{"compound": "BrCdCl₅KSb", "space_group": "P1, #1", "method": "r²SCAN", "average volume per atom [Å³ per atom]": 31.7}
{"compound": "AlGa₂InS₆", "space_group": "Cm, #8", "method": "PBEsol", "shear modulus (VRH average) [GPa]": 33.35, "polycrystalline Young's modulus (Hill) [GPa]": 86.28, "Hill-averaged Poisson ratio": 0.294, "speed of sound (longitudinal, polycrystalline) [km/s]": 5.384, "speed of sound (shear waves, polycrystal) [km/s]": 2.910}
{"compound": "InC₃O₆H₃", "space_group": "R3m, #160", "method": "PBEsol", "remark": "without LO-TO splitting", "highest-frequency Γ mode without LO–TO splitting [1/cm]": 2976}
{"compound": "Hf₂Se₃Te₃Ti", "space_group": "P3m1, #156", "method": "HSE06+D3(BJ)", "bulk elastic modulus [GPa]": 39}
{"compound": "YCo3B2", "space_group": "P6/mmm", "system": "at 5 GPa", "method": "LAK", "electronic DOS in a window of about ±0.2 eV centered on the Fermi energy [states/eV per atom]": 0.493}
{"compound": "CuGaY₂", "space_group": "P4/mmm, #123", "method": "AM05", "electronic DOS in a window of about ±0.2 eV centered on the Fermi energy [states/eV per atom]": 0.738, "average v_F [10⁵ m/s]": 3.304}
{"compound": "HfO₂", "space_group": "Pca2₁, #29", "system": "-3% uniaxial strain along [010]", "method": "PET-MAD-S 1.6 (machine-learned potential)", "strain energy E_s [meV/atom]": 10.56, "stress along the uniaxial loading direction (positive for tension) [GPa]": -9.856}
{"compound": "AgGaHg₂Te₄", "space_group": "I4̄2m, #121", "system": "+1.2% biaxial strain in the (001) plane", "method": "HSE06", "calculated lowest direct bandgap [eV]": 0.499, "strain energy E_s [meV/atom]": 1.247, "average in-plane stress (tensile positive) [GPa]": 0.525}
{"compound": "Cu₂Se₄ZnZr", "space_group": "I4̄2m, #121", "method": "r²SCAN", "lowest Γ-point phonon frequency excluding acoustic modes (imaginary reported as negative) [1/cm]": 52.60}
{"compound": "Co₃IrNb₂", "space_group": "R3̄m, #166", "method": "LDA", "remark": "doubtful: it includes the strain energy of another functional's geometry", "E_f [eV/atom]": -0.29}
{"compound": "Cu₂GePSr", "space_group": "I4mm, #107", "method": "MACE-MPA-0 (machine-learned potential)", "C44 [GPa]": 48.55, "Hill-averaged Poisson ratio": 0.262, "speed of sound (longitudinal, polycrystalline) [km/s]": 4.569, "speed of sound (shear waves, polycrystal) [km/s]": 2.594, "θ_D from the mean sound velocity [K]": 328.7}
{"compound": "scheelite-type AsLaO₄", "system": "at 1.5 GPa", "method": "PBEsol", "average volume per atom [Å³ per atom]": 13.0}
{"compound": "GeSe₂", "space_group": "P4₁2₁2, #92", "measured": "GeSe2 (P21/c): band gap 2.5 eV (crystalline)", "method": "HSE06", "calculated lowest direct bandgap [eV]": 2.475}
{"compound": "1T-PtS₂", "space_group": "P3̄m1, #164", "system": "+3.38% shear strain between [1-100] and [0001]", "measured": "PtS2 (P-3m1): highest zone-centre phonon 343 cm⁻¹ (film, Raman)", "method": "r2SCAN+D3(BJ)", "remark": "without LO-TO splitting", "highest-frequency Γ mode without LO–TO splitting [1/cm]": 346}
{"compound": "MgTiF6", "space_group": "R-3", "method": "PBEsol", "remark": "doubtful: two programs disagree under PBEsol", "average volume per atom [Å³ per atom]": 14.3}
{"compound": "Ti3AlC2N2", "space_group": "P3m1", "method": "HISS+SOC", "calculated energy band gap [eV]": 0.00}